Computed values

chalcopyrite cadmium tin phosphide in I4̄2d, biaxial ε∥ = +1%, (100) plane by PET-OMat-S (machine-learned potential) => cell volume per atom 26 Å3/atom
tetragonal CHN, P = 2 GPa by rev-vdW-DF2 => cell volume per atom 11 Å3/atom
ordered Mg₀.₂₅Cd₀.₇₅S₀.₂₅Se₀.₇₅ in P3m1, biaxial ε∥ = -4.5%, (0001) plane by HSE => cell volume per atom 26 Å3/atom
RbSeO₂F in P2₁/m, biaxial ε∥ = +1.6%, (001) plane by MACE-MPA-0 (machine-learned potential) => cell volume per atom 23 Å3/atom
ordered Sr₀.₅Ca₀.₅RhO₃ in C2/m by SevenNet-0 (machine-learned potential) => cell volume per atom 12 Å3/atom
SnZnY₂O₆ in C2/m by HSE => cell volume per atom 12 Å3/atom
SnNb₃S₅Se₃ in P3m1, P = 2 GPa by rev-vdW-DF2 => cell volume per atom 20 Å3/atom
vacancy-ordered double perovskite cesium hexachloroplatinate by vdW-DF3-opt1 => cell volume per atom 28 Å3/atom [experiment: volume = 29.35 Å³/atom (diffraction)]